Calculated properties

According to PBEsol, Au2CdSiSe4 (Pmn2_1, No. 31) has a ΔH_f of -0.23 eV per atom.
According to r2SCAN, Ba3SrCu4O8 (Cm, No. 8) has a ΔH_f of -1.89 eV per atom.
According to r2SCAN, SrMgSn2Se4 (Imma, No. 74) (Imma-type order, 46% pairs of dissimilar atoms) has a ΔH_f of -1.07 eV per atom.
At the PBEsol level, Sc3In3SnSe8 (R-3m, No. 166) shows a ΔH_f of -1.00 eV per atom.
According to PBEsol, TiMn4In (F-43m, No. 216) has a ΔH_f of -0.09 eV per atom.
According to HSE06, Ba3SrSi2O8 (Amm2, No. 38) has a ΔH_f of -2.80 eV per atom.
At the LDA level, Rb2CuVCl6 (P-3m1, No. 164) (remark: doubtful: it includes the strain energy of another functional's geometry) shows a ΔH_f of -1.54 eV per atom.
According to PBEsol, Al2B3P4As (R3m, No. 160) has a ΔH_f of -0.19 eV per atom.
At the RPA@r2SCAN level, HfTi3P2 (I4mm, No. 107) shows a ΔH_f of -1.07 eV per atom.
At the RPA@r2SCAN level, HfAuAg (I4mm, No. 107) shows a ΔH_f of -0.27 eV per atom.
According to RPA@r2SCAN, scandium antimonide (P6_3/mmc, No. 194) has a ΔH_f of -1.07 eV per atom. When ScSb (Fm-3m) is measured, the formation enthalpy is -1.161 eV/atom (298 K, direct synthesis calorimetry).
At the MACE-MPA-0 (machine-learned potential) level, Ni2GeSi (Pmc2_1, No. 26) shows a ΔH_f of -0.39 eV per atom.
According to r2SCAN, NiAgCu5 (R3m) has a ΔH_f of 0.11 eV per atom.
At the LDA level, Ti3Sn (Pm-3m, No. 221) shows a ΔH_f of -0.33 eV per atom.
According to PBEsol, Hf5Al2C3 (R-3m) has a ΔH_f of -0.82 eV per atom.
At the LAK level, Pb3SSe2 (C2/m) (C2/m order) (remark: doubtful: it includes the strain energy of another functional's geometry) shows a ΔH_f of -0.72 eV per atom.